We ran r2SCAN on Sr4CaSnS6 (C2/m) and found that its volumetric mass density is 3.657 g cm⁻³, its average nearest-neighbor distance is 2.944 Å, its a-axis lattice constant is 7.318 Å, its b-axis lattice constant is 12.63 Å, its cell parameter along the c axis is 7.313 Å and its conventional unit cell angle β is 109.5 deg.
When Ra2LaOsO6 (Fm-3m, #225) (+3% biaxial strain in the (001) plane, other dimensions held) is calculated with r2SCAN, the absorption edge at α = 10 μm⁻¹ is 3.085 eV, the optical reflectance for 589 nm light is 17.29 %, the index of refraction at 589 nm is 2.424, the extinction coefficient κ (λ = 589 nm) is 0.002, the index of refraction at 193 nm is 2.553 and the extinction coefficient κ (λ = 193 nm) is 1.320.
When CsRbK2Sr4Bi4 (I4mm, #107) (-0.8% biaxial strain in the (001) plane) is calculated with r2SCAN, the reciprocal of the direction-averaged inverse hole effective mass is 0.859 m₀, the median optical transition energy is 3.335 eV, the strain energy Es is 0.505 meV atom⁻¹ and the ⟨σ∥⟩ (tension positive) is -0.185 GPa.
When Sr2PbB3P3O15 (C2, #5) is calculated with vdW-DF, the theoretical electronic band gap is 5.08 eV.
We ran rVV10 on CB4Cl6O (R3m, #160) (+3% shear strain between [11-20] and [0001]) and found that its theoretical electronic band gap is 3.91 eV.
We ran MS1 on TiNb2Mn3 (P4/mmm, #123) (remark: doubtful: it includes the strain energy of another functional's geometry) and found that its formation enthalpy is -0.25 eV per atom.
When CdPtSn (F-43m, #216) is calculated with PBEsol, the mean density of states in a window of roughly ±0.2 eV centred on EF is 0.397 states/eV per atom, the Fermi velocity averaged over the Fermi surface is 10.56 10⁵ m/s, the G_VRH is 25.87 GPa, the Young's modulus (Voigt–Reuss–Hill average) is 71.91 GPa, the c11 is 140.1 GPa and the c12 is 92.92 GPa.
When HgZn3SeTe3 (Amm2, #38) is calculated with PET-OMat-S (machine-learned potential), the average volume per atom is 29.8 Å3/atom.
When yttrium disilicate (Y2Si2O7) (Fd-3m, #227) (+0.5% uniaxial strain along [110]) is calculated with PBEsol, the average volume per atom is 10.1 Å3/atom. Experiment gives unstrained Y2Si2O7 (C2/m) a volume of 12.91 Å³/atom (100 K, diffraction).
When indium selenide chloride (InSeCl) (P3m1, #156) is calculated with MS2, the me* is 0.27 m₀.
When PbHg4S5 (I4/mmm, #139) (at 0.5 GPa) is calculated with r2SCAN, the dilatation ΔV/V is -0.733 %.
When MoCu2B4 (Immm, #71) is calculated with PET-OMat-S (machine-learned potential), the average volume per atom is 9.0 Å3/atom.
We ran PBEsol on Ba2HfGeO6 (P4/mmm, #123) and found that its formation enthalpy is -2.82 eV per atom.
When Ti2TaCu6 (P6/mmm) is calculated with LDA+SOC, the theoretical electronic band gap is 0.00 eV.
We ran r2SCAN on Fe10Si (C2/m, #12) (no spin) (remark: doubtful: the cells may differ in a second way, such as a distortion that only some of them made, so their differences needn't come from the stated change) and found that its mean density of states in a window of roughly ±0.4 eV centred on EF is 1.406 states/eV per atom and its E − EFM (reference started ferromagnetic) is 854.1 meV per Fe atom.
When SRO (SrRuO3) (P6_3/mmc, #194) is calculated with SevenNet-l3i5 (machine-learned potential), the formation enthalpy is -1.75 eV per atom.
We ran PBEsol on RhNi4 (I4/mmm, #139) (-1% biaxial strain in the (001) plane) and found that its average volume per atom is 11.1 Å3/atom.
When PtMn7 (P-6m2, #187) is calculated with PBEsol+DMFT, the largest paramagnetic-state d-shell local moment at long times is 0.702 μB, the largest instantaneous d-shell magnetic moment is 2.204 μB and the quasiparticle mass enhancement is 1.602.
When Al3BP4 (Amm2) is calculated with SCAN+rVV10, the formation enthalpy is -0.48 eV per atom.
We ran PBEsol on manganese dihydride (MnH2) (I4/mmm, #139) (remark: not the ground state) and found that its average volume per atom is 5.7 Å3/atom.
We ran PBEsol on CsHgTlCl6 (P312, #149) (+3% uniaxial strain along [11-20]) and found that its theoretical minimum direct band gap is 2.014 eV.
We ran r2SCAN on Ta3VC4 (Pm-3m, #221) (+0.8% uniaxial strain along [001]) and found that its average volume per atom is 10.8 Å3/atom.
When C6H3I2NSe3 (P-1, #2) is calculated with N12-SX, the theoretical electronic band gap is 0.94 eV.
When LiRhSe2 (P-3m1) is calculated with PET-OMAD-S (machine-learned potential), the G_VRH is 30.39 GPa, the Young's modulus (Voigt–Reuss–Hill average) is 77.95 GPa, the c11 is 133.5 GPa, the c12 is 51.53 GPa, the c13 is 37.54 GPa and the c33 is 62.39 GPa.
We ran PBEsol on YZnGa (Imm2, #44) (-3% uniaxial strain along [001], other dimensions held) and found that its average nearest-neighbor distance is 2.642 Å, its shortest Y–neighbor distance in the first coordination shell is 2.975 Å and its longest Y bond length in the first coordination shell is 3.578 Å.
We ran WC on Hf3TiBi2As2 (P-6m2, #187) (remark: doubtful: it includes the strain energy of another functional's geometry) and found that its formation enthalpy is -0.65 eV per atom.
We ran PBEsol on ZrNiGe4 (P4/mmm, #123) and found that its theoretical electronic band gap is 0.00 eV.
When Pb3Ge5Se2Te6 (Cm, #8) (+0.5% uniaxial strain along [100]) is calculated with r2SCAN, the a-axis lattice constant is 7.962 Å, the b-axis lattice constant is 4.276 Å, the cell parameter along the c axis is 28.12 Å, the volumetric mass density is 6.628 g cm⁻³, the average nearest-neighbor distance is 2.808 Å and the shortest Ge–neighbor distance in the first coordination shell is 2.558 Å.
When Hf2Ta2S5Se3 (P3m1, #156) (at 3 GPa) is calculated with r2SCAN+D3(BJ), the mean density of states in a window of roughly ±0.4 eV centred on EF is 0.322 states/eV per atom.
When In8Al2As8BiSb (Pm, #6) is calculated with r2SCAN, the a-axis lattice constant is 7.516 Å, the b-axis lattice constant is 4.354 Å, the cell parameter along the c axis is 17.87 Å, the volumetric mass density is 5.455 g cm⁻³, the average nearest-neighbor distance is 2.609 Å and the conventional unit cell angle β is 97.97 deg.
When bismite (bismuth oxide) (+1% uniaxial strain along [100]) is calculated with SevenNet-l3i5 (machine-learned potential), the average volume per atom is 17.2 Å3/atom. Measurements on unstrained Bi2O3 (P21/c) find a volume of 16.47 Å³/atom (diffraction).
When BeCdSnO4 (I-4, #82) is calculated with HSE06, the compression modulus is 95 GPa.